Computed values

LiBiTe2 (R-3m); SevenNet-0 (machine-learned potential) (remark: without LO-TO splitting); highest Γ-point phonon frequency: 220 cm-1
O15Pb5Ti2Zr3 (Cm); GGA-PBEsol; V/N: 14 A^3/atom
Al3C3Gd (P6_3/mmc); PBE+U; V/N: 13 A^3/atom
AlNbO6Sr2 (P4/mmm); r²SCAN; V/N: 12 A^3/atom
CaGeLi2O4 (I-42m), under biaxial strain of -1% in the (001) plane; PW91; strain energy: 0.948 meV/atom; average in-plane stress (tensile positive): -1.309 GPa
GeNi2Pd2Si3 (Pm), under biaxial strain of -1.5% in the (001) plane; MACE-MPA-0 (machine-learned potential); strain energy: 4.026 meV/atom; average in-plane stress (tensile positive): -3.203 GPa
HfN5Nb2Zr2 (Immm); GGA-PBEsol; a-axis lattice constant: 3.148 Å; lattice parameter b: 4.477 Å; c-axis lattice parameter: 15.85 Å; density: 9.171 g/cm3; average nearest-neighbour interatomic distance: 2.215 Å; d_min(Nb–first shell): 2.197 Å
Al2Si2Sr (P-3m1), at a pressure of 3 GPa; r²SCAN; DOS near E_F (about ±0.2 eV): 0.095 states/eV per atom; melting point: 1324 K; vs experimental value: Al2Si2Sr (P-3m1) at ambient pressure: melting point = 1293 K (thermal analysis)
CuInTe2 (R3m), -0.8% biaxial strain in the (0001) plane; GGA-PBEsol; DOS near E_F (about ±0.2 eV): 0.137 states/eV per atom; strain energy: 1.379 meV/atom; average in-plane stress (tensile positive): -0.820 GPa; Fermi velocity averaged over the Fermi surface: 4.188 10⁵ m/s
EuGe3Pt3Y2 (Imm2); PBE+U; calculated k-mesh bandgap (can be wider than the actual bandgap, values under 0.1 eV given as 0): 0.00 eV
In2Ag3Bi2 (C2/m); GGA-PBE; V/N: 25 A^3/atom
C4Hf3W (Pm-3m); rSCAN; DOS near E_F (about ±0.2 eV): 0.279 states/eV per atom
InAl3O6 (R3); HSE06@PBE; calculated band gap: 5.4 eV
CaF2 (Fm-3m), under biaxial strain of +2% in the (001) plane; GW (G0W0 from PBE); calculated direct band gap: 10.40 eV; vs experimental value: unstrained CaF2 (fluorite, Fm-3m): smallest direct gap = 11.7 eV (single crystal, Γ15-Γ1 interband transition, above exciton peak, reflection spectra)
ordered InP0.5As0.5 (P-4m2), under biaxial strain of +1.5% in the (001) plane; GGA-PBE; strain energy: 2.505 meV/atom; average in-plane stress (tensile positive): 1.049 GPa
TaZrS4 (P2/m); PET-OMat-S (machine-learned potential) (remark: doubtful: it includes the strain energy of another functional's geometry); formation energy from the elements: -1.3 eV/atom
PtTiN2 (R-3m), at 15 GPa; r²SCAN; DOS near E_F (about ±0.2 eV): 0.613 states/eV per atom; Fermi velocity averaged over the Fermi surface: 3.891 10⁵ m/s
Cu2GeO6Sn (R3); PBE+U; net magnetic moment μ: 0.2 Bohr magnetons per atom
CuLiS2 (Pnnm); HSE; calculated band gap: 0.9 eV
Ba3MgNb2O9 (P-3m1), -1.2% [0001] uniaxial strain; r²SCAN; a-axis lattice constant: 5.797 Å; c-axis lattice parameter: 7.010 Å; density: 6.235 g/cm3; average nearest-neighbour interatomic distance: 2.159 Å; d_min(Nb–first shell): 1.923 Å; distance from Nb to its farthest first-shell neighbor: 2.094 Å; vs experimental value: unstrained Ba3MgNb2O9 (hexagonal perovskite, P-3m1): a = 5.776, c = 7.089 Å (ceramic, 298 K), density = 6.211 g/cm³ (ceramic, X-ray density)
Al2Cu2S3Se (C2); PET-OMat-S (machine-learned potential); formation energy from the elements: -0.8 eV/atom
ordered Ge0.5Si2.5N4 (Pm), under biaxial strain of -1.5% in the (001) plane; GFN1-xTB (tight binding); calculated band gap: 4.0 eV
ordered TiGe0.5Si1.5 (P2/c), +3% biaxial (001) strain at constant perpendicular cell length; GGA-PBEsol; DOS near E_F (about ±0.4 eV): 0.371 states/eV per atom; strain energy: 23.32 meV/atom; average in-plane stress (tensile positive): 8.561 GPa
IMgPZn, nanosheet, uniaxially strained in-plane by +1%, normal to a shortest lattice vector; PW91; calculated direct band gap: 1.021 eV
ordered SnS0.5Se0.5, nanosheet, at the lattice parameters of Ge2SSe; GGA-PBEsol; EA: 3.3 eV
α-GeTe; GGA-PBEsol; c33: 72.14 GPa; c44: 52.70 GPa; Poisson's ratio (Voigt–Reuss–Hill average): 0.211; longitudinal sound velocity v_l (polycrystalline): 4.063 km/s; polycrystalline transverse sound velocity: 2.460 km/s; θ_D^el: 270.8 K; vs experimental value: Poisson's ratio = 0.27 (resonant ultrasound spectroscopy at room temperature), longitudinal speed of sound = 3437 m/s, transverse speed of sound = 1.8 km/s (polycrystal, resonant ultrasound spectroscopy), Debye temperature = 166 K (calorimetric, low-temperature limit)
AlHSnSr (P3m1); PET-OMAD-S (machine-learned potential); c44: 31.94 GPa; Poisson's ratio (Voigt–Reuss–Hill average): 0.220; longitudinal sound velocity v_l (polycrystalline): 4.210 km/s; polycrystalline transverse sound velocity: 2.523 km/s; θ_D^el: 299.3 K
T-La2CuO4 (I4/mmm), +2% biaxial strain in the (001) plane; GGA-PBE; strain component in the direction normal to (001): -1.630 %
Hf2LaNaO6 (P4/mmm), at a pressure of 9 GPa; MACE-MPA-0 (machine-learned potential); V/N: 13 A^3/atom
Co9TaTiW (P4mm); MACE-MPA-0 (machine-learned potential); wavenumber of the lowest-lying optical phonon at the Brillouin zone centre (negative if imaginary): 92.32 cm-1
KO6ScZr2 (Pmm2); vdW-DF2; calculated direct band gap: 3.560 eV
InN2Y (P4/mmm); LDA (remark: doubtful: it includes the strain energy of another functional's geometry); ΔE vs. Cmmm order: 36.54 meV/atom